{"compound": "PtI3Cl", "space_group": "Cc", "method": "r2SCAN+rVV10", "atomic volume [Å³ per atom]": 32}
{"compound": "Fe4MnLiK4O10", "space_group": "I-42d", "method": "r2SCAN+U", "atomic volume [Å³ per atom]": 14}
{"compound": "Mn2ZnSe4", "space_group": "I-4", "method": "DFT-r2SCAN", "atomic volume [Å³ per atom]": 25}
{"compound": "Rb2Co4O7", "space_group": "C2", "method": "r2SCAN+U", "atomic volume [Å³ per atom]": 16}
{"compound": "AlCoPr2O6", "space_group": "P2/c", "method": "DFT-r2SCAN", "atomic volume [Å³ per atom]": 11}
{"compound": "lanthanum titanium oxynitride (LaTiO2N)", "space_group": "I212121", "method": "DFT-r2SCAN", "atomic volume [Å³ per atom]": 12}
{"compound": "Be3Sr2O5", "space_group": "P321", "method": "DFT-r2SCAN", "atomic volume [Å³ per atom]": 12}
{"compound": "Pb2K2O3", "space_group": "I213", "observed": "volume = 21.31 Å³/atom (diffraction)", "method": "DFT-r2SCAN", "atomic volume [Å³ per atom]": 22}
{"compound": "Sc2Ag2BaS5", "space_group": "P4/mmm", "method": "DFT-r2SCAN", "atomic volume [Å³ per atom]": 25}
{"compound": "BeMoSi", "space_group": "P4/nmm", "method": "DFT-PBE", "atomic volume [Å³ per atom]": 12}
{"compound": "strontium sulfate (SrSO4)", "space_group": "I41/a", "observed": "SrSO4 (Pnma): volume = 12.79 Å³/atom (diffraction)", "method": "DFT-PBE", "atomic volume [Å³ per atom]": 13}
{"compound": "SrN2", "space_group": "I4/mmm", "method": "DFT-r2SCAN", "atomic volume [Å³ per atom]": 15}
{"compound": "Lu2ZrRh3", "space_group": "P-3m1", "method": "DFT-PBE", "atomic volume [Å³ per atom]": 19}
{"compound": "NiMn2P", "space_group": "P4/nmm", "system": "spin-restricted", "method": "r2SCAN+rVV10", "atomic volume [Å³ per atom]": 10}
{"compound": "Zr2SiN3Cl3", "space_group": "P31m", "method": "r2SCAN+rVV10", "atomic volume [Å³ per atom]": 17}
{"compound": "beryllium silicate (Be2SiO4)", "space_group": "Pnnm", "observed": "Be2SiO4 (R-3): volume = 8.82 Å³/atom (diffraction)", "method": "DFT-r2SCAN", "atomic volume [Å³ per atom]": 7}